DFT results

Formula	Space group	Case	Method	Remark	Result	observed
Pb₃CdTe₄ (lead cadmium telluride)	R3̄m	(0001) plane strained biaxially by +1.2%	GFN1-xTB (tight binding)	-	E_strained − E_unstrained 1.578 meV atom⁻¹; direction-averaged in-plane stress σip (positive for tension) 0.723 GPa	-
RbLiMoO4	P31c	+1% biaxial strain in the (0001) plane	HSE06+BSE	-	Eb (lowest direct exciton) 3.216 eV; energy of the lowest optically active exciton 4.170 eV; real part of the complex refractive index at 589 nm with excitonic effects 1.716	-
Nb₄Pb₃ intermetallic	I4/mmm	-	r²SCAN	-	cell volume per atom 21.2 Å³ per atom	-
PbH4	C2/c	at 1 GPa	HSE06+D3	-	calculated bandgap 5.11 eV	-
LaYGeN2O2	P3m1	-	MS-B86bl	-	electron effective mass 0.61 m_e	-
Al₄BAs₅	I4̄m2	-	r²SCAN	-	mh* (harmonic average over directions) 0.266 m_e	-
CuV3O8	C2/m	+1% biaxial strain in the (010) plane	PBEsol+DMFT	-	highest long-lived on-site d-electron moment in the paramagnetic (PM) phase 0.955 μB; largest instantaneous d-shell magnetic moment 1.570 μB	-
C₂H₁₀N₂OS₃W	P2₁/c	-	rVV10	doubtful	mh* (harmonic average over directions) 2.985 m_e	-
Nb3Cr2	P4/mmm	-	r²SCAN	-	density of states N(E) averaged over approximately EF ± 0.2 eV 0.987 states/eV per atom	-
ZrSn₂S₄Se₂	C2/m	-	HSE06+D3	-	calculated smallest direct gap 1.386 eV	-
N	P63/mmc	+2% biaxial strain in the (0001) plane	HSE06+D3	-	a 3.740 Å; density 1.047 g/cm3; avg. NN distance rNN 1.102 Å; min. N–1NN distance 1.102 Å; longest center-to-vertex distance in the N coordination polyhedron 1.102 Å	unstrained N2 (β, A3, P63/mmc): a = 4.04, c = 6.62 Å (40 K); unstrained N2 (β, hcp, P63/mmc): density 0.995 g/cm³ (39 K, X-ray diffraction)
In₅GaAs₂Sb₄	Pm	-	r²SCAN	-	ΔEf -0.05 eV atom⁻¹	-
Al8As3Sb5	R3m	-	r²SCAN	-	ΔEf -0.36 eV atom⁻¹	-
C₂₆H₃₄N₄	P1̄	pressure: 2 GPa	PBE0	-	calculated bandgap 2.92 eV	-
rock salt RbF	-	uniaxial strain ε = -1% along [110]	HSEsol	-	calculated bandgap 7.61 eV	unstrained RbF (Fm-3m): band gap 10.0 eV (approximate value)
LaAgTiO4	P4/nmm	at 12 GPa	r²SCAN	-	cell volume per atom 12.3 Å³ per atom	LaAgTiO4 (P4/nmm) at ambient pressure: volume 13.31 Å³/atom (diffraction)
Rb₂CdPbTe₄ (rubidium cadmium lead telluride)	I4̄2m	with the lattice vectors of Rb₂CdGeTe₄	GGA-PBEsol	-	compression modulus 21 GPa	-
LiCd₂GaS₄ (lithium cadmium gallium sulfide)	I4̄	(001) plane strained biaxially by +3%	GGA-PBEsol	-	mh* (harmonic average over directions) 0.466 m_e; E_strained − E_unstrained 6.616 meV atom⁻¹; direction-averaged in-plane stress σip (positive for tension) 1.599 GPa	-
BeCd₆S₇ (beryllium cadmium sulfide)	R3	-	GW (G0W0 from r2SCAN)	-	calculated bandgap 2.55 eV	-
Nb6Ni7	R-3m	-	PET-OMat-S (machine-learned potential)	-	ΔEf -0.22 eV atom⁻¹	-
Mg₆LaSc intermetallic	P4/mmm	-	PET-OMAD-S (machine-learned potential)	-	lowest zone-center optical phonon frequency (negative if imaginary) 44.49 1/cm	-
Rb2AgF5	P4/mmm	-0.5% uniaxial strain along [100]	r²SCAN	-	cell volume per atom 19.4 Å³ per atom	-
CuHg₂InSe₄ (copper mercury indium selenide)	Cm	-	vdW-DF3-opt2	doubtful: it includes the strain energy of another functional's geometry	ΔEf -0.24 eV atom⁻¹	-
Mg₂Nb₃O₈ (magnesium niobium oxide)	C2/m	-	r²SCAN	-	density 4.952 g/cm3; avg. NN distance rNN 2.016 Å; a 10.87 Å; b 5.999 Å; lattice parameter c 5.060 Å; angle between the a and c axes of the conventional cell 112.3 deg	-
AgAu₃In₄O₈ (silver gold indium oxide)	R3̄m	-	MACE-MPA-0 (machine-learned potential)	-	ΔEf -1.14 eV atom⁻¹	-
MgBi₂O₄ (magnesium bismuth oxide)	C2/m	pressure: 4.5 GPa	GAM	-	electron effective mass 0.73 m_e	-
Kr	Fm-3m	at 1.5 GPa	PBEsol+D3	-	electron effective mass 0.39 m_e	Kr (solid, Fm-3m) at ambient pressure: electron mass 0.5 m_e (from Wannier series of methyl iodide impurity, impurity absorption spectra)
Cs₄Ca₄AsPSb₂	C2	-	B3LYP	doubtful: it includes the strain energy of another functional's geometry	energy per atom referenced to the I4mm atomic arrangement -10.83 meV atom⁻¹	-
Hf₅Ga₂Ge₃ (hafnium gallium germanide)	R3̄m	-	MACE-MPA-0 (machine-learned potential)	-	shear modulus (VRH average) 31.24 GPa; isotropic Young's modulus in the Voigt–Reuss–Hill (VRH) scheme 84.24 GPa; elastic stiffness constant C11 106.1 GPa; elastic stiffness constant C12 72.58 GPa; elastic stiffness constant C13 93.97 GPa; elastic stiffness constant C33 133.8 GPa	-
Tl₂Te (thallium telluride)	P3̄m1	(0001) plane strained biaxially by +3%	WC	doubtful: the gap is so narrow that the bands may be crossed or inverted	calculated smallest direct gap 0.729 eV	-
CaPbTl₂Se₂Cl₂	R3m	-	DFT-LDA	-	electron effective mass 0.52 m_e	-
KB₂BiO₆	R3̄	-	r²SCAN	-	electron effective mass 1.07 m_e	-